DFT results

r2SCAN+rVV10 gives Ni7PtSi8 (#8) (+3% uniaxial deformation along [010]) (remark: doubtful) an elastic strain energy of 3.672 meV atom⁻¹. In experiments on HgNa4P2 (R-3m), the volume is 26.32 Å³/atom (diffraction). WC gives HgNa4P2 (#166) a V/N of 25.9 Å^3/atom. revPBE+D3(BJ) predicts that Al6N3PAs2 (#8) (-4.5% [001] uniaxial strain, lateral dimensions fixed) has a calculated minimum direct band gap of 0.692 eV. PBE predicts that ZrPdP2 (#129) (in the NiZrP2 lattice) has a mean nearest-neighbour distance of 2.541 angstrom and a mean distance d_avg of the 8 nearest atoms from the Pd site of 2.513 angstrom. Experimentally, unstrained TiCaO3 (orthorhombic perovskite, Pnma) has a smallest direct gap of 3.5 eV (Gamma-Gamma, approximate). PW91 gives TiCaO3 (#221) (in the PbTiO3 lattice) a calculated minimum direct band gap of 2.236 eV. HSE06@PBE predicts that orthorhombic Ca2Ge has a calculated band gap of 0.82 eV. LDA gives ordered GeS0.5Se0.5 (#166) a lowest zone-center optical phonon frequency (negative if imaginary) of -68.85 cm⁻¹. r2SCAN+D3(BJ) predicts that ordered MoS0.5SeTe0.5 (#11) (biaxial ε_∥ = +2.4%, (001) plane) has a V/N of 22.2 Å^3/atom.